crystal, measured, functional, formation energy per atom [eV atom⁻¹]
dzharkenite (FeSe2), "FeSe2 (Pnnm): formation enthalpy = -109 kJ/mol (give or take 0.052, at 298 K)", r2SCAN, -0.3